Computed values

With hybrid DFT (HSE06), we obtain for a neutral In-on-Al antisite (site 3 of 3) in InAl5As6 (space group R3) (24-atom cell, from the pure elements) (remark: doubtful: it includes the strain energy of another functional's geometry) a defect formation energy of 0.71 eV.
Calculations on a (100) slab of tetragonal Sc2Zn2Sn (space group P4/mbm) (slab thickness = 6.8 Å) with DFT-PBEsol yield an electronic density of states near the Fermi level (within about 0.2 eV) of 0.751 states/eV per atom.
Calculations on a (001)-cut slab of Hf2PtAu (about 13 Å thick, orientation given in the ordered crystal's axes, with scandium in place of the outermost hafnium) with DFT-PBEsol yield an electronic density of states near the Fermi level (within about 0.2 eV) of 0.583 states/eV per atom.
Calculations on c-sodium tetraselenophosphate with DFT (r2SCAN) yield a lattice parameter a of 7.309 Å. In experiments on it, a = 7.309 Å (powder).
With PET-OMat-S (machine-learned potential), we obtain for a (110) slab of Heusler ThAu2In (slab thickness = 10.0 Å) a γ_surf of 0.92 J m-2.
Calculations on a Si_P center in rhombohedral In7P3As4 (space group R3) (1 out of 6) with DFT (LDA) yield a computed HOMO-LUMO gap of 0.000 eV.
Calculations on orthorhombic Rb2TlBr3 (space group Immm) with DFT-PBEsol yield a mean atomic volume of 38.3 Å^3/atom.
Calculations on the (110) surface of ScFeAl2 (space group P4/mmm) (6.2 Å film) with hybrid DFT (HSE06) (remark: doubtful: it includes the strain energy of another functional's geometry) yield a γ_surf of 1.48 J m-2.